Formula  Space group  Case  Theory  Remark  Result  experimental value
tetragonal HoAgTe2  P-421m, no. 113  -  HSEsol  4f levels left out  calculated smallest valence-to-conduction band separation at the same k-point 1.46 eV; calculated fundamental gap including spin–orbit effects 1.23 eV  -
tetragonal InSe  I4/mmm, no. 139  -  HSE06+D3  -  calculated smallest valence-to-conduction band separation at the same k-point 1.57 eV; calculated fundamental gap including spin–orbit effects 0.10 eV; density ρ 6.79 g cm⁻³; ΔE vs. competing phases 22 meV per atom  InSe (phase not stated): density = 5.55 g/cm³; InSe (rhombohedral, R3m): smallest direct gap = 1.35 eV; InSe (γ, R3m): band gap = 1.29 eV
orthorhombic MgSiSbP  I212121, no. 24  -  r²SCAN  -  κ_L along the highest-κ direction at 300 K (r2SCAN, BTE) 11.12 W/m-K  -
tetragonal Mg2ZrCu  P4/nmm, no. 129  -  r²SCAN  -  average volume per atom 20 Å^3/atom  -
rhombohedral GeAs2S6  R3, no. 146  -  TASK  -  calculated energy difference ΔE_g between the smallest direct and fundamental band gaps in TASK 0.31 eV  -
triclinic Sr4Hf3TiO12  P-1, no. 2  -  HSE  -  calculated fundamental gap including spin–orbit effects 4.33 eV  -
AgAuF4  I4/mcm  -  PBE0  -  magnetization M 0.0 μB per atom  -
SrO2  I4/mmm  no spin  r2SCAN+rVV10  -  calculated smallest valence-to-conduction band separation at the same k-point 3.41 eV  -
rhombohedral V7Zn  R-3m, no. 166  -  r²SCAN  -  average volume per atom 13 Å^3/atom  -
rhombohedral ordered CdSe0.5S0.5(11-20) surface  R3m, no. 160  -  r2SCAN+rVV10  -  ionization energy 6.1 eV  -
tetragonal Hg2Cd2ZnTe5  I-4m2, no. 119  -  r2SCAN+rVV10  -  κ_L along the highest-κ direction at 300 K (r2SCAN, BTE) 0.86 W/m-K  -
defect chalcopyrite CdIn2Te4  -  -  r2SCAN+rVV10  -  lattice thermal conductivity κ_a at 300 K from r2SCAN BTE calculations 2.59 W/m-K; κ_L along b at 300 K (r2SCAN, phonon BTE) 2.59 W/m-K; lattice thermal conductivity along the c axis at 300 K (BTE, r2SCAN) 2.83 W/m-K; thermal-conductivity-weighted median phonon mean free path at 300 K from r2SCAN BTE calculations 54.8 nm; average LTC at 300 K excluding isotope scattering, from r2SCAN Boltzmann transport calculations 2.70 W/m-K; four-phonon scattering rate of heat-carrying phonons normalized to their total rate at 300 K (Boltzmann equation, r2SCAN functional) 13.1 %  thermal conductivity = 1.2 W/(m K) (300 K)
cubic Nb6PtGe  Pm-3, no. 200  -  r2SCAN+rVV10  -  E_form -0.4 eV atom⁻¹  -
trigonal YMn2O6  P-31m, no. 162  -  r²SCAN  -  density ρ 4.87 g cm⁻³; ΔE vs. competing phases 59 meV per atom; E_coh 5.48 eV atom⁻¹; density of states at the Fermi level 0.64 per eV per atom  -
alpha-SnSe  Pnma, no. 62  -  evGW0 from r2SCAN  -  minimum vertical QP gap in eigenvalue-only self-consistent GW with fixed W (evGW0) 1.59 eV  smallest direct gap = 1.2 eV (orthorhombic, 300 K)
monoclinic Na4Sn2Bi5  P2/m, no. 10  -  Meep, on r2SCAN+rVV10  -  wire-grid polarisation extinction ratio for 193 nm light 11.2 dB; WGP transmission T (λ = 193 nm) 25 %  -